DFT results

crystal & symmetry & case & method & result & measured \\
\hline
trigonal In2AlP2As & P3m1 & +3% biaxial strain in the (0001) plane, other dimensions held & HSE06@PBE & theoretical energy gap 1.03 eV & - \\
FeI2 & - & isolated sheet & DFT (PBEsol) & workfunction 4.83 eV & - \\
tetragonal PbSc2SnO6 & P4/mmm & - & DFT (r2SCAN) & average volume per atom 13.2 A^3/atom & - \\
2H-CuScO2 & - & -3% biaxial strain in the (0001) plane, other dimensions held & GW (G0W0 from PBE) & theoretical direct band gap 3.482 eV & unstrained CuScO2 (3-layer polytype, R-3m): optical gap 3.88 eV (powder, UV-vis absorption spectra) \\
trigonal CdZn5O6 & P31m & - & MACE-MPA-0 (machine-learned potential) & enthalpy of formation -1.49 eV atom⁻¹ & - \\
monoclinic VPtPd2Si4 & Pm & - & PET-OMat-S (machine-learned potential) & average volume per atom 14.8 A^3/atom & - \\
SnO & - & isolated sheet, +2% biaxial strain in its plane & DFT (PBEsol) & mean NN distance 2.247 Å; thickness d from the bottommost to the topmost atom 2.305 Å; shortest bond length from O to its first coordination sphere 2.247 Å; d_max from O to its first coordination shell 2.247 Å & - \\
ZnCdSeTe & Pmm2 & -2% uniaxial strain along [010] & GLLB-SC & electron effective mass 0.10 mₑ & - \\